Computed values

1. Bi2Sb2TeSe5 (P2/m, monoclinic): r2SCAN+rVV10 volume 29.1 Å³/atom
2. Y5TaWO12 (C2, monoclinic): HSE06 volume 13.3 Å³/atom
3. CaZnC4 (P6/mmm, hexagonal): r2SCAN+rVV10 bulk modulus 100 GPa
4. CrZr15O7N17 (P1): r2SCAN bulk modulus 200 GPa
5. D022 TaGa3: r2SCAN volume 15.6 Å³/atom; vs observed: volume 16.05 Å³/atom (diffraction)
6. Mg3Be8Al6Ge2N16 (P-3m1, trigonal): HSE06 with spin-orbit coupling where it matters, over all directions mean electron effective mass 0.39 m_e
7. LiCaPO4 (I-4): r2SCAN net magnetic moment 0.00 μB/atom
8. Gd4Sb3 (I-43d): r2SCAN+rVV10 computed band gap 0.00 eV; vs observed: band gap 0 eV (anti-Th3P4 type (anti D7_3), metallic, no gap)
9. Ta2Se (P4/nmm, tetragonal): r2SCAN formation energy -0.53 eV/atom
10. BaIn2Te4 (Cccm, orthorhombic): HSE06 computed least direct gap 1.84 eV, computed band gap with spin-orbit coupling 1.40 eV
11. Y2ZnAl3 (Fmmm, orthorhombic): r2SCAN volume 20.9 Å³/atom
12. Sr4Sn2MoO10 (P21/c, monoclinic): r2SCAN volume 13.7 Å³/atom
13. NaBi3Se5 (C2/m): HSE06 computed least direct gap 1.35 eV
14. KNaNb2O6 (P4mm): HSE06 net magnetic moment 0.00 μB/atom
15. Sr2CaSn2O7 (Cmc21): r2SCAN+rVV10 net magnetic moment 0.00 μB/atom
16. ScGaO3 (Pna21, orthorhombic), (010)-oriented surface: band alignment (HSE06, as a correction to r2SCAN) (remark: a learned potential puts a cut that couldn't be used 0.30 J/m² lower) barrier for electrons from cubic SiC by HSE06 0.97 eV, barrier for holes from cubic SiC by HSE06 2.18 eV, limiting barrier from cubic SiC by HSE06 at the most stable face 0.97 eV
17. GaAl3N4 (Pmn21): r2SCAN formation energy -1.39 eV/atom
18. NiGaGe (F-43m, cubic), (100)-oriented surface, non-spin-polarized: r2SCAN surface energy 1.49 J/m2
19. nickel monophosphide (Cmcm, orthorhombic), (130)-oriented surface: the study of adsorption in HSE06 (starting from r2SCAN's structures) adsorption energy of H by HSE06 -0.61 eV, adsorption energy of S by HSE06 -0.28 eV, adsorption energy of H less that of S by HSE06 -0.32 eV
20. Ru4Ta5O18 (P42/mnm, tetragonal): r2SCAN bulk modulus 264 GPa
21. Sc6Se5 (C2/m, monoclinic): r2SCAN shear modulus 38 GPa, Young's modulus 98 GPa
22. Cs3In4B4N4 (P-6m2): r2SCAN+rVV10 net magnetic moment 0.00 μB/atom
23. ZrWMo (Imma), (013) surface: PBEsol work function 4.00 eV
24. LiMn31Si8B12 (Pm, monoclinic): r2SCAN formation energy -0.30 eV/atom
25. Ti4TaW5N10 (Cm, monoclinic), (10-3)-oriented surface: r2SCAN surface energy 2.74 J/m2
26. Ti8Si16O47S (P1): r2SCANh formation energy -3.08 eV/atom
27. KBa4GeSe4 (P-42m, tetragonal): r2SCAN computed band gap 0.36 eV
28. Ca2ZnTiO5 (Ima2, orthorhombic), ion: Cu, by: interstitial, directions: 1: r2SCAN (on a learned potential's structures, which DFT didn't relax again where its forces were small, with any size correction from that potential's own relaxations) migration barrier for interstitial Cu along the easiest path 0.53 eV
29. Al13AsP10S3 (P3, trigonal): r2SCAN+rVV10 formation energy -0.80 eV/atom
30. Nb2Se (C2/m, monoclinic): r2SCAN shear modulus 54 GPa, Young's modulus 141 GPa
31. HgNb7S16 (P2/c, monoclinic): r2SCAN+rVV10 (remark: the magnetic order is undecided) net magnetic moment 0.00 μB/atom
32. NaGeTaO5 (C2/c, monoclinic): B3LYP formation energy -2.51 eV/atom